According to PBEsol, with independent particles, Cu2In2La (C2/m) (gap: HSE06, wavelength: 193, period: 100, width: 30, height: 150) has a film RI at 193 nm of 0.92 and a film k at 193 nm of 1.99. At the r²SCAN level, Al4C3OTi8 (P6_3/mmc) shows an incompressibility of 151 GPa. At the Boltzmann equation in r²SCAN+rVV10 level, HfMgN2 (I4_1/amd) shows a coherence fraction κ_C/(κ_P + κ_C) at 300 K from r2SCAN BTE calculations of 1.76 %, an average frequency-normalised phonon linewidth at 300 K (Boltzmann transport, r2SCAN) of 1.50 % and an average κ_L at 300 K (BTE, r2SCAN) of 17.08 W/mK. According to r²SCAN, the (112) surface of Co3Ni8 (C2/m) has a γ_surf of 2.45 J/m^2. At the r²SCAN level, Tb2Hf2O5Se2 (I4/mmm) shows an incompressibility of 126 GPa. At the Boltzmann equation in r²SCAN level, BaO11P2Ta2 (R-3c) (temperature: 800) shows an average frequency-normalised phonon linewidth at 800 K (Boltzmann transport, r2SCAN) of 9.48 %. According to HSE06 with spin-orbit coupling where it matters, over all directions, stannite-type Cu2GeHgTe4 has a m_e* of 0.17 m_e. At the r²SCAN level, C3Ti2W2 (R-3m) shows a current spin polarization (I_maj − I_min)/(I_maj + I_min) of 0.00 %, a min. plasma freq. over all directions of 3.68 eV, a largest principal value of the plasma frequency tensor of 5.25 eV, a product of bulk resistivity and electron mean free path of 12.0 10⁻¹⁶ Ω m², a resistivity times electron mean free path along the axis where the product is smallest of 10.4 10⁻¹⁶ Ω m² and a resistivity times electron mean free path along the axis where the product is largest of 17.4 10⁻¹⁶ Ω m². At the r²SCAN level, the (11-1) surface of K2NdAs5O15 (Cc) (remark: may be polar) shows a γ_surf of 0.65 J/m^2. According to r²SCAN, Ca2RhCu3 (R-3m) has a median-to-maximum ratio of the plasma frequencies along the three principal axes of 0.99, a solar-weighted absorptance of a planar surface of 37 %, a T_vis (daylight, 10 nm thick film) of 24 %, a plasmonic figure of merit −ε′/ε″ at 633 nm of 0.37, a reflectivity at 633 nm of 64 % and a reflectance difference between polarizations at 633 nm of 8 points. In the lab, Al0.5Ga0.5As (alloy, F-43m) shows a thermal conductivity of 11 W/(m K) (alloy). According to HSE, CuPt-ordered AlAs2Ga has a BTE-calculated a-axis lattice thermal conductivity κ_L at T = 300 K at the HSE06 level of 46.49 W/mK, a κ_ph,b (300 K, HSE06 BTE) of 46.49 W/mK, a HSE06 lattice thermal conductivity κ_lat in the c direction at 300 K from the phonon Boltzmann equation of 39.27 W/mK, a κ-weighted median phonon MFP (HSE06, BTE, 300 K) of 212.3 nm, a direction-averaged LTC in the isotopically pure limit at 300 K (phonon BTE at the HSE06 level) of 44.92 W/mK and a relative weight of the four-phonon channel in the scattering of phonons that carry heat, from HSE06-based Boltzmann transport at 300 K of 9.8 %. Experiment gives ZnCN2 (I-42d) a band gap of 4.32 eV (indirect gap). According to an optimally tuned hybrid with spin-orbit coupling, zinc carbodiimide (I-42d) has a computed bandgap energy of 6.03 eV. At the the Bethe-Salpeter equation for an X-ray absorption spectrum (on r²SCAN's bands) level, α′-gallium sesquisulfide (Cc) (remark: at one of S's 3 sites) shows a S K-edge XANES first-peak cross section (BSE) of 0.38 Mb. At the GGA-PBEsol level, B3NbZr (Cmcm) shows a smallest principal value of the phonon-limited resistivity tensor at 300 K of 7.59 μΩ cm, a maximum-to-minimum directional resistivity ratio of 1.35, a ρ_ph(77 K) from Ziman's resistivity formula of 0.52 μΩ cm, a temperature coefficient of the phonon-limited resistivity at 300 K of 0.488 % per K, a Drude relaxation time at 300 K of 33.1 fs and a ħω_p (PBEsol) of 4.05 eV. At the r²SCAN+rVV10 level, a (100)-oriented Rb3SbSe4 surface (Pnma) shows a γ_surf of 0.31 J/m^2. According to r²SCAN+rVV10, BeTe4Zn3 (I-42m) (temperature: 300) has a c-axis lattice thermal conductivity at 300 K from the Boltzmann transport equation with r2SCAN of 15.19 W/mK. According to r²SCAN, Nb5Te4 (I4/m) has a magnetization M of 0.00 Bohr magnetons per atom. According to r²SCAN, m-lanthanum orthoniobate has a r2SCAN phonon thermal conductivity in the a direction at 300 K from Boltzmann transport theory of 2.83 W/mK, a b-axis κ_l at T = 300 K obtained by solving the BTE with the r²SCAN functional of 2.34 W/mK, a c-axis lattice thermal conductivity at 300 K from the Boltzmann transport equation with r2SCAN of 3.32 W/mK, a Λ at κ_cum/κ_L = 0.5 (r2SCAN phonon BTE, 300 K) of 5.7 nm, an isotope-pure κ_ph at T = 300 K, averaged over directions (BTE, r2SCAN) of 2.84 W/mK and a relative weight of four-phonon processes in the scattering of heat-conducting phonons at 300 K (r2SCAN Boltzmann transport) of 20.0 %. At the HSE level, orthorhombic lanthanum indium oxide shows a computed bandgap energy of 4.39 eV. According to r²SCAN, a (331)-oriented Heusler InPd2Zr surface has a work function Φ of 4.27 eV. In experiments on GaAs (phase not stated), the band gap is 1.43 eV (near room temperature). According to DD-RSH-CAM with spin-orbit coupling, wurtzite gallium(III) arsenide has a computed bandgap energy of 1.44 eV. In the lab, Bi2GeTe4 (R-3m) shows a band gap of 0.23 eV and a density of 7.512 g/cm³ (trigonal, calculated from X-ray cell). According to HSE06+D3, Bi2GeTe4 (R-3m) has a computed direct gap E_g^dir of 0.77 eV, a density ρ of 7.82 g/cm^3 and an energy relative to competing phases of 6 meV/atom. According to r²SCANh, Cl2Cu2O4Sr3 (I4/mmm) has a magnetization M of 0.00 Bohr magnetons per atom. According to r²SCAN, a (10-12)-oriented GaNbNi2 surface (P6_3/mmc) has a γ_surf of 2.40 J/m^2.